First-principles data

At the r2SCAN+U level, Co2HfO6Zn (R3) shows a net spin moment of 0.00 μB/atom.
At the HSE06 level, CsInO2 (I-42d) shows a calculated bandgap of 3.41 eV.
According to r2SCAN, Ba2O5Rh(001) (Pnma) has a surface energy of 0.44 J/m2.
At the r2SCANh level, BaO11Ta4 (P6322) shows a mean atomic volume of 13.4 A^3/atom.
According to r2SCAN, alpha-Na2O3Pt (C2/c) has a calculated bandgap of 1.90 eV.
According to r2SCAN, Mg3Co4Ge3 (I4/mmm) has a mean atomic volume of 14.8 A^3/atom.
At the r2SCAN level, CuO6S2Sr (P-1) shows a mean atomic volume of 13.7 A^3/atom.
At the r2SCAN level, GeO3Zn2 (Pma2) shows a mean atomic volume of 13.8 A^3/atom.
According to r2SCAN+rVV10, Cd3S2Se (P-3m1) has a net spin moment of 0.00 μB/atom.
According to r2SCAN, cubic perovskite CrO3Sr (Pm-3m) has a shear modulus of 114 GPa and a Young's modulus of elasticity of 286 GPa.
According to r2SCAN, Ba2ZnZrS5 (Cmcm) has a mean atomic volume of 25.2 A^3/atom.
At the r2SCAN level, BH4Li (P42/n) shows a bulk modulus K of 18 GPa. In the lab, BH4Li (Pnma) shows a bulk modulus of 14.5 GPa.